First-principles data

We ran HSEsol on Pt₂Ni₃ in No. 139 and found that its calculated band gap is 0.00 eV.
We ran TPSS on RuO₂ (ruthenium dioxide) in No. 136 (applied [110]–[001] shear of +4.5%) and found that its density of states within about 0.2 eV of the Fermi level is 0.535 states/eV per atom.
When Fe7InN2 in P4/mmm is calculated with PBEsol (remark: doubtful), the density of states within about 0.2 eV of the Fermi level is 0.964 states/eV per atom.
When CoRhAs₂ in No. 26 is calculated with LDA, the density of states within about 0.2 eV of the Fermi level is 0.546 states/eV per atom.
When MnPd₃Ni₄ in No. 139 is calculated with HISS (remark: doubtful), the volume is 13.8 Å³/atom.
When Fe₂ZrGe₂ in No. 139 is calculated with LDA, the density of states within about 0.2 eV of the Fermi level is 1.057 states/eV per atom, the spin polarisation near the Fermi level is -50.00 % and the largest spin moment on one atom is 1.172 μB.
We ran vdW-DF2 on BiAt₃ in No. 148 and found that its calculated smallest direct gap is 1.723 eV.
When BaCa2Sn in Cmcm is calculated with SCAN, the density of states within about 0.2 eV of the Fermi level is 0.374 states/eV per atom.
When C₁₁H₁₇NSe₃ in No. 1 is calculated with HSE06+D3 (remark: doubtful: the cell isn't fully relaxed), the volume is 10.5 Å³/atom.
Measurements on B2O3 (P3121) find a volume of 9.05 Å³/atom (diffraction). When β-boron oxide is calculated with MACE-MPA-0 (machine-learned potential), the volume is 7.6 Å³/atom.
When an ultrathin sheet of PbFI (uniaxial strain of +2% in the sheet plane, transverse to the shortest primitive vector) is calculated with SevenNet-0 (machine-learned potential), the energy relative to the unstrained cell is 1.292 meV/atom and the uniaxial stress, positive in tension is 0.667 N/m.
We ran HSE06 on AlGaNAs in No. 25 (Pmm2 configuration, 22% heteroatomic pairs) (remark: doubtful: it includes the strain energy of another functional's geometry) and found that its energy relative to the Pmm2 order with 44% unlike pairs is 1.526 meV/atom.
When Cs₂ZnCl₃F₂ in No. 38 (-0.5% axial strain in the [010] direction) is calculated with PBEsol, the volume is 26.0 Å³/atom.
We ran PBEsol on Mn₄Ru₃Al in No. 71 and found that its density is 9.158 g/cm³, its mean distance to the nearest neighbour is 2.474 Å, its lattice constant a is 4.157 Å, its lattice constant b is 4.304 Å, its lattice constant c is 11.14 Å and its mean distance from the Ru site to its 14 nearest neighbours is 2.715 Å.
When Ti₃Mn₈Al in No. 156 is calculated with MACE-MPA-0 (machine-learned potential), the elastic constant C44 is 56.62 GPa, the Poisson's ratio (Hill average) is 0.334, the longitudinal speed of sound in a polycrystal is 6.250 km/s, the transverse speed of sound in a polycrystal is 3.122 km/s and the elastic Debye temperature is 448.9 K.
When KLiMg₃O₄ in No. 8 is calculated with GW (G0W0 from r2SCAN), the calculated smallest direct gap is 5.967 eV.